DFT results

| Formula | Space group | Case | Method | Computed min. direct gap [eV] | experiment |
|---|---|---|---|---|---|
| HfO4Zr | P4/mmm | - | LAK | 4.040 | - |
| GaInSeTe | R3m | -1.5% biaxial strain in the (0001) plane | PBE+D3(BJ) | 0.640 | - |
| Sb4Te9Y2 | - | 2D slab, on the lattice of Bi2Sb4Te9 | HSEsol | 1.419 | - |
| open-framework Si (Si24) | Cmcm | -3.6% uniaxial strain along [010] | HSE06@PBE | 0.921 | unstrained Si (Cmcm): smallest direct gap = 1.51 eV (single crystal, optical absorption) |